r2SCAN+SOC gives the (11-20) surface of Au3 Pt1 [R-3m, #166] (7.1 Å film) a work function of 5.03 eV.

r²SCAN predicts that the (100) surface of Ba1 Ga1 Mg1 Sn2 [I-4m2, #119] (7.0 Å film) has a mean distance to the nearest neighbour of 2.988 Å, a distance between the film's outermost nuclei of 5.288 Å and a shortest distance between two atoms of 2.833 Å.

AM05 gives a neutral vacant Cd site (Va(Cd)) in Cd1 Pb2 Sn1 Te4 [P4mm, #99] (32-atom cell) a density of states within about 0.4 eV of the Fermi level of 0.433 states/eV per atom.

r²SCAN predicts that the (010) surface of Au1 Na1 Se2 [P21/c, #14] (12.5 Å film) has an ionization energy of 5.01 eV.

HSE predicts that a neutral vacant Ge site (Va(Ge)) (site 2 of 6) in Ge11 Si1 [P1, #1] (36-atom cell) (remark: doubtful) has a net spin moment of the cell of 0.250 μB and a largest spin moment on one atom of 0.116 μB.

HSE gives the (110) surface of C1 O3 Sr1 [Ama2, #40] (5.4 Å film) an electron affinity of 1.84 eV.

GGA-PBEsol gives N substituting for O (site 2 of 6) in TaNbO5 [C2] (10% N) a net spin moment of the cell of 1 μB and a largest spin moment on one atom of 0.444 μB.

r²SCAN predicts that a sheet of CoC4N2H4Cl2 has an ionization energy of 5.33 eV.

optB88-vdW predicts that a Sn atom occupying a Ga lattice site (Sn(Ga)) (14-fold site) in Ga8 Pd4 Y1 [I4/mmm, #139] (3.12% Sn) has a density of states within about 0.4 eV of the Fermi level of 0.343 states/eV per atom.

rVV10 gives neutral antisite Ta on the Hf sublattice (Ta(Hf)) (site 1 of 2) in Hf3 Se8 Ta1 [P-3m1, #164] (36-atom cell) a density of states within about 0.4 eV of the Fermi level of 0.342 states/eV per atom.

HSE predicts that Fe substituting for Rh in LaRhIn2 [Cmcm] (1 in 8) has a density of states within about 0.4 eV of the Fermi level of 0.348 states/eV per atom.

HSE gives the (110) surface of Fr2 Te3 [Cmc21, #36] (6.9 Å film) a mean distance to the nearest neighbour of 3.185 Å, a distance between the film's outermost nuclei of 5.876 Å and a shortest distance between two atoms of 2.751 Å.

r2SCAN+rVV10 predicts that a S atom occupying a N lattice site (S(N)) (site 3 of 4) in Hf1 N6 Ti5 [P4/mmm, #123] (1 in 24) has a substitution energy of 2.60 eV.

DFT-LDA predicts that a Pd atom occupying a Ti lattice site (Pd(Ti)) in osbornite (TiN) (12.5% Pd) has a density of states within about 0.4 eV of the Fermi level of 0.576 states/eV per atom.

GGA-PBEsol predicts that a Sb atom occupying a S lattice site (Sb(S)) (site 1 of 2) in S3 Sc1 U1 [Cmcm, #63] (16.7% Sb) has a lattice constant a of 3.662 Å, a lattice constant b of 12.26 Å, a lattice constant c of 9.218 Å, a mean distance from the doped site to its 4 nearest neighbours of 2.988 Å and a change in volume per atom of 5.393 %.

GGA-PBEsol predicts that O2 Sn1 [Pnma, #62] has a volume of 13.7 Å³/atom. Measurements on O2 Sn1 (P42/mnm) find a volume of 11.92 Å³/atom (diffraction).